Simulation summary

With LDA (VWN), we obtain for AgBi2S3F (P21/m) a calculated energy band gap of 0.43 eV.
With r²SCAN, we obtain for C12H8Br2AuN4 (P-1) (remark: doubtful: it includes the strain energy of another functional's geometry) a formation energy per atom of 0.02 eV/atom.
Calculations on Pd3Si4 (R-3m) with PET-MAD-S 1.6 (machine-learned potential) yield a formation energy per atom of -0.29 eV/atom.
With SCAN+rVV10, we obtain for Ba2BiPbS6 (P4/mmm) a density of states within about 0.2 eV of the Fermi energy of 0.465 states/eV per atom.
With WC, we obtain for IrCo3 (Pm-3m) (lattice fixed to that of IrPd3) a net magnetization of 1.67 Bohr magnetons per atom.
With QSGW, we obtain for Cs2LiNF6 (Fm-3m) (pressure: 9 GPa) a calculated energy band gap of 5.99 eV.
With rSCAN, we obtain for CaF2-type nickel disilicide (biaxially strained by +1.5% in the (001) plane, cell otherwise fixed) a density of states within about 0.2 eV of the Fermi energy of 0.278 states/eV per atom and an average Fermi velocity of 7.355 10⁵ m/s.
Calculations on SrMoS3 (Pm-3m) with r²SCAN yield a volume of 21.5 Å³ per atom.
With r²SCAN, we obtain for ordered TaW4.5Mo0.5 (P-3m1) ((11-20) in-plane biaxial strain of +1.6%) an ε_⊥ (normal to the (11-20) plane) of -1.339 %.
With r²SCAN, we obtain for Sc4Ag2MgAl (R-3m) (+1.5% uniaxial strain along [11-20]) a density of states within about 0.2 eV of the Fermi energy of 0.830 states/eV per atom, a total energy per atom referenced to zero strain of 1.282 meV per atom and a uniaxial stress (tension positive) of 1.316 GPa.
With MEAM (force field), we obtain for MnFe6 (C2/m) (remark: not the ground state) a bulk elastic modulus of 165 GPa.
Calculations on gadolinium vanadate (GdVO4) (I41/amd) ((100) in-plane biaxial strain of +1.5%) with GGA-PBEsol yield a volume of 13.9 Å³ per atom. When unstrained GdVO4 (I41/amd) is measured, the volume is 13.63 Å³/atom (diffraction).
With SG4, we obtain for Y6CAs2S3 (C2/m) a formation energy per atom of -1.66 eV/atom.
With TASK, we obtain for Pb3SnSe3Te (Amm2) (biaxially strained by -3% in the (001) plane, cell otherwise fixed) an energy at which optical absorption first reaches 10 per micrometre of 1.655 eV, a R(589 nm) of 47.42 %, a n at 589 nm of 5.054, an extinction coefficient k at 589 nm of 1.343, a n at 193 nm of 0.732 and an extinction coefficient k at 193 nm of 1.748.
With SevenNet-l3i5 (machine-learned potential), we obtain for Ta7V (R-3m) (remark: without LO-TO splitting) a highest Γ-point phonon frequency of 164 1/cm.
Calculations on ScInPbCl6 (P312) with GGA-PBEsol yield a bulk elastic modulus of 17 GPa.